tetragonal Al2 As3 Ga2 P1 (P-4m2) ((001) plane strained biaxially by +1%) was studied in r²SCAN, where its lattice constant a equals 4.019 Å, its lattice constant c equals 11.12 Å, its density equals 4.154 g/cm³, its mean distance to the nearest neighbour equals 2.436 Å, its shortest distance from Al to its first shell of neighbours equals 2.405 Å and its longest distance from Al to its first shell of neighbours equals 2.454 Å.
Within PBEsol, KMgBi (P4/nmm) is found to have a lattice constant a of 4.866 Å, a lattice constant c of 8.333 Å, a density of 4.585 g/cm³ and a mean distance to the nearest neighbour of 3.201 Å. Experimentally, KMgBi (P4/nmm) has a = 4.881, c = 8.382 Å.